compound & symmetry & system & functional & result & expt. \\
\hline
Zr$_2$S$_3$Se & C2/m & nanosheet, 2 layers thick & r²SCAN+D3(BJ) & E$_{vac}$ − E$_{VBM}$ 6.41 eV & ZrS1.5Se0.5 (alloy, P-3m1): ionisation energy 6.74 eV ((001) face, photoemission threshold) \\
Mn$_6$Fe$_3$Co$_2$Ni & Cm & - & PBEsol & mean nearest-neighbour (NN) distance of nickel for a coordination number of 12 2.434 Å; mean nearest-neighbour (NN) distance of cobalt for a coordination number of 12 2.421 Å & - \\
Sr$_2$CaV$_2$O$_8$ & Cm & - & HSE06+BSE & E$_b$^exc of the direct-exciton ground state 1.924 eV; photon energy of the first optically allowed exciton resonance 3.960 eV; real part of the complex refractive index at 589 nm with excitonic effects 2.010 & - \\
Ga$_2$PSb (110) surface & I$\bar{4}$2d & 4.1 Å thick & HSE06 & E$_{vac}$ − E$_{VBM}$ 5.60 eV & - \\